Calculated properties

Formula & Symmetry & Case & Method & Remark & Result & experiment \\
\hline
orthorhombic InAlN$_2$ & Pca2$_1$ & - & DFT-r2SCAN & - & m$_e$* 0.21 mₑ & - \\
orthorhombic Ru$_5$Ir & Cmmm & keeping the Fe$_5$Ir lattice & vdW-DF & - & density of states within about 0.2 eV of the Fermi energy 1.409 states/eV per atom & - \\
trigonal Zr$_2$SeS & P$\bar{3}$m1 & - & DFT-r2SCAN & - & mass density 6.473 g/cc; average nearest-neighbor distance 2.692 angstrom; lattice parameter a 3.461 angstrom; c 29.02 angstrom; mean Zr-site bond distance (CN = 6) 2.699 angstrom & - \\
rhombohedral Lu$_6$WO$_{12}$ & R$\bar{3}$ & - & HSE12 & - & computed lowest direct bandgap 4.995 eV & - \\
monoclinic FeZn$_6$Ga$_6$ & C2/m & - & DFT-r2SCAN & - & mass density 7.184 g/cc; average nearest-neighbor distance 2.626 angstrom; lattice parameter a 10.31 angstrom; lattice parameter b 7.421 angstrom; c 7.072 angstrom; conventional unit-cell parameter β 132.3 degrees & - \\
rhombohedral TiInF$_6$ & R$\bar{3}$ & - & PBEsol+DMFT & - & largest persistent d-electron local moment in the paramagnet 0.972 μ_B; maximum equal-time d-shell moment 1.196 μ_B & - \\
orthorhombic Nb$_2$Pt$_3$ & Immm & - & PET-MAD-S 1.6 (machine-learned potential) & - & VRH shear modulus G 97.23 GPa; Young's modulus (Voigt–Reuss–Hill average) 252.4 GPa; VRH Poisson's ratio 0.298; longitudinal wave velocity of the polycrystalline aggregate 4.609 km s⁻¹; polycrystalline shear wave velocity 2.472 km s⁻¹; Debye temperature from elastic wave velocities 325.5 K & - \\
tetragonal ZrTiPt$_{10}$P$_2$ & I4/mmm & - & PET-MAD-S 1.6 (machine-learned potential) & - & frequency of the lowest Γ-point optical mode (negative values denote imaginary frequencies) 66.32 cm⁻¹ & - \\
tetragonal Rb$_2$MgCl$_2$Br$_2$ & I4/mmm & - & DFT-r2SCAN & - & m$_e$* 0.38 mₑ & - \\
tetragonal V$_3$Mo$_4$ & I4/mmm & - & DFT-r2SCAN & - & atomic volume 15 Å^3/atom & - \\
orthorhombic Ti$_3$Co$_5$ & Cmmm & +1% strain along the [001] axis, no transverse cell relaxation & DFT-PBEsol & - & average nearest-neighbor distance 2.438 angstrom; minimum first-shell distance around Co 2.396 angstrom; maximum distance from Co to its first-shell neighbors 2.784 angstrom & - \\
Heusler VNi$_2$Al & - & - & DFT-r2SCAN & - & lattice parameter a 5.749 angstrom; mass density 6.829 g/cc; average nearest-neighbor distance 2.489 angstrom & a = 5.8 Å \\
trigonal Bi$_2$Se$_3$ & P31c & +2% biaxial strain parallel to (10$\bar{1}$0), zero out-of-plane strain & PBEsol+D3(BJ) & - & m$_e$* 0.27 mₑ & unstrained Bi2Se3 (trigonal, R-3m): electron mass 0.15 m_e (density-of-states) \\
SnMoS4 & - & sheet, +1.6% biaxial strain in its plane & DFT-PBEsol & - & ionisation energy 6.0 eV & - \\
monoclinic Pb$_3$SnTe$_4$ & C2/m & +0.5% biaxial strain parallel to (001) & MS2 & doubtful & m$_e$* 0.13 mₑ & - \\
hexagonal Sc$_6$RuTe$_2$ & P$\bar{6}$2m & -2.25% strain along the [1$\bar{1}$00] axis, no transverse cell relaxation & PBEsol+DMFT & - & largest persistent d-electron local moment in the paramagnet 0.085 μ_B; maximum equal-time d-shell moment 1.475 μ_B; mass enhancement factor 1.010 & - \\
tetragonal NbO$_2$ & I4$_1$/amd & +1.5% biaxial strain parallel to (001) & AM05 & - & density of states within about 0.2 eV of the Fermi energy 0.286 states/eV per atom & - \\
tetragonal Ti$_3$ZnIn$_2$ & P4/mmm & - & PET-MAD-S 1.6 (machine-learned potential) & - & bulk modulus K 96 GPa & - \\
monoclinic Sn$_8$TeSe$_7$ & Cm & - & r²SCAN+rVV10 & - & atomic volume 28 Å^3/atom & - \\
D022-type Ni$_3$Al & - & - & DFT-r2SCAN & - & ⟨v$_F$⟩ 1.797 10⁵ m/s; VRH shear modulus G 73.93 GPa; Young's modulus (Voigt–Reuss–Hill average) 197.7 GPa; elastic stiffness constant C$_{11}$ 276.3 GPa; elastic stiffness constant C$_{12}$ 138.5 GPa; elastic stiffness constant C$_{13}$ 190.4 GPa & Ni3Al (L1_2, Pm-3m): shear modulus 77.8 GPa, Young's modulus 200 GPa (298 K) \\
hexagonal Mg$_2$ZnBN$_3$ & P6$_3$/mmc & -2.25% biaxial strain parallel to (0001) & DFT-r2SCAN & - & m$_h$* (harmonic average over directions) 0.468 mₑ; E(ε) − E(0) 11.17 meV per atom; average in-plane stress (tensile positive) -6.680 GPa & - \\
orthorhombic Zn$_5$SnSe$_4$Te$_2$ & Pmm2 & - & DFT-r2SCAN & - & mass density 6.315 g/cc; average nearest-neighbor distance 2.739 angstrom; lattice parameter a 3.520 angstrom; lattice parameter b 11.53 angstrom; c 6.590 angstrom; mean Zn-site bond distance (CN = 6) 2.810 angstrom & - \\
Tl2LiAgBr2Cl2 & Pmm2 & on the lattice of Cs2LiAgBr2Cl2 & DFT-PBEsol & - & computed E$_g$ 1.8 eV & - \\
tetragonal Ge$_3$SeTe$_2$ & I4/mmm & - & DFT (LDA) & - & computed E$_g$ 0.2 eV & - \\
tetragonal VPO$_5$ & P4/nmm & input structure in space group P4/n & DFT-r2SCAN & - & atomic volume 12 Å^3/atom & VPO5 (Pnma): volume 11.87 Å³/atom (diffraction) \\
triclinic CdGe$_2$O$_5$ & P$\bar{1}$ & - & revPBE0 & - & computed lowest direct bandgap 4.490 eV & - \\
alpha-quartz SiO$_2$ & P3$_2$21 & - & DFT-r2SCAN & - & energy difference ΔE with respect to the P41212 phase -6.21 meV per atom & - \\
tetragonal Y$_2$Pt$_2$O$_5$ & P4$_2$/m & - & DFT-r2SCAN & - & computed E$_g$ 2.3 eV & - \\
tetragonal HfV$_2$WO$_{10}$ & P4 & - & mBJ & - & reflectivity at 589 nm 17.18 %; refractive index at a wavelength of 589 nm 2.415; extinction coefficient k at 589 nm 0.034; refractive index at a wavelength of 193 nm 1.748; extinction coefficient k at 193 nm 1.089 & - \\
cubic Ag$_{12}$In$_3$Bi & Im$\bar{3}$m & -1.2% [001] uniaxial strain & DFT-r2SCAN & doubtful: the k-mesh, or the interpolation on it, may be too coarse & density of states within about 0.4 eV of the Fermi energy 0.297 states/eV per atom & - \\
rhombohedral CaS$_2$C$_2$O$_6$F$_6$ & R$\bar{3}$ & +2.4% biaxial strain parallel to (0001) & r²SCAN+D3(BJ) & - & m$_e$* 0.86 mₑ & - \\
K3Cd2F7 & I4/mmm & on the lattice of K3Zn2F7 & evGW@r²SCAN & - & computed lowest direct bandgap 9.893 eV; median optical transition energy 21.04 eV & - \\